1. Ta2RuNi in P4/mmm: r²SCAN+rVV10 calculated bandgap 0.0 eV
2. BaZrO3 in I4/mcm, +1.5% biaxial strain in the (001) plane: DSH calculated bandgap 5.8 eV [lab value: unstrained BaZrO3 (perovskite, Pm-3m): band gap 5.0 eV (powder, optical spectroscopy)]
3. RbNiH in Cmcm: HSE06 (remark: doubtful: the cells may be in different spin or electronic states, so their differences needn't come from the stated change) calculated bandgap 0.0 eV
4. In₂BP₃ in I4̄m2, No. 119, +3% uniaxial strain along [001]: PBE0 calculated bandgap 1.8 eV
5. Ba₂LaTaO₆ in R3̄, No. 148: HSE06 calculated bandgap 5.2 eV
6. AlBP₂ in R3m, No. 160, +3.6% shear strain between [1-100] and [0001]: LDA (remark: doubtful: the gap is so narrow that the bands may be crossed or inverted) calculated bandgap 0.1 eV
7. cubic silicon nitride, +1.8% shear strain between [001] and [110]: HISS calculated bandgap 5.4 eV [lab value: unstrained Si3N4 (c (cubic), Fd-3m): band gap 4.8 eV]
8. Ga2SeTe2 in Cc, -1% biaxial strain in the (010) plane: HSE06 calculated bandgap 1.9 eV [lab value: unstrained Ga2SeTe2 (defect zincblende, vacancies without long-range order, F-43m): band gap 1.27 eV (optical transmission and reflectance)]
9. beta′-molybdenum(VI) oxide, +1% biaxial strain in the (001) plane: HSE06 calculated bandgap 2.4 eV [lab value: unstrained MoO3 (orthorhombic alpha-MoO3, Pnma): band gap 3.2 eV]
10. Hf3NbN4 in Pmmm: HSE06 calculated bandgap 0.0 eV
11. Ba₃Fe₂S₆ in I4/mmm, No. 139: HSE06 (remark: not the ground state) calculated bandgap 0.0 eV
12. Sc₂InYN₄ in C2/m, No. 12: PBEsol calculated bandgap 0.9 eV
13. Pd₃B₂ in R3̄c, No. 167: PBEsol+SOC calculated bandgap 0.0 eV
14. FrCs₄HBr₄ in I4/m, No. 87, -1.5% uniaxial strain along [100]: DD-r²SCANH+SOC calculated bandgap 5.6 eV
15. Hf2VC in P63/mmc: SCAN+rVV10 calculated bandgap 0.0 eV
16. HfSnSSe₃ in P3m1, No. 156, at 2 GPa: CAM-B3LYP calculated bandgap 3.4 eV
17. B2 RhGa: PBEsol+DMFT calculated bandgap 0.0 eV
18. cubic aluminum nitride in F4̄3m, No. 216, -1% biaxial strain in the (001) plane: HSE03 calculated bandgap 4.3 eV [lab value: unstrained AlN (zincblende, F-43m): band gap 5.34 eV]
19. ordered Zr₀.₅Ti₀.₅TaMo₃ in Amm2, No. 38, -1% biaxial strain in the (001) plane: r2SCAN calculated bandgap 0.0 eV
20. TeAsCl in P63mc, +2.4% uniaxial strain along [1-100]: GAM calculated bandgap 1.1 eV
21. O1-nickel dioxide, +1.5% shear strain between [11-20] and [0001]: RS-DDH calculated bandgap 2.4 eV
22. Ba2RuRhGe2 in P-4m2, -1% uniaxial strain along [100]: HSE06 calculated bandgap 0.0 eV
23. In₂BiSbS₆ in Pmn2₁, No. 31: evGW@r²SCAN calculated bandgap 2.6 eV
24. Re₂MoS₃Se₂Te in Cm, No. 8: r²SCAN+rVV10 calculated bandgap 0.2 eV
25. Cu₂Co₂PtNi in P4/mmm, No. 123, +1% biaxial strain in the (001) plane: OFR2 calculated bandgap 0.0 eV
26. YAlPAs in R3m, No. 160: sX-LDA calculated bandgap 1.5 eV
27. ordered Mg₀.₂₅Cd₀.₇₅Se₀.₂₅Te₀.₇₅ in Pmm2, No. 25: DD-RSH-CAM calculated bandgap 2.1 eV
28. rock-salt indium monoselenide, +1% uniaxial strain along [001]: r²SCAN-L calculated bandgap 0.0 eV [lab value: unstrained InSe (R3m): band gap 1.26 eV (300 K, Photoluminescence)]
29. Sr₂AsI in R3̄m, No. 166, +3% uniaxial strain along [1-100]: HSE06 calculated bandgap 2.2 eV
30. HfAu₄ in I4/m, No. 87, +1% uniaxial strain along [001]: HSE06 calculated bandgap 0.0 eV
31. GaAl3N4 in Cm, -0.5% biaxial strain in the (001) plane: LMBJ calculated bandgap 4.8 eV [lab value: Al0.75Ga0.25N (alloy, wurtzite, P63mc): band gap 5.25 eV (film, 300 K, deep-UV photoluminescence)]
32. ordered Al₀.₅In₀.₅P₀.₂₅As₀.₂₅Sb₀.₅ in Fmm2, No. 42, -2% uniaxial strain along [100]: LDA calculated bandgap 0.0 eV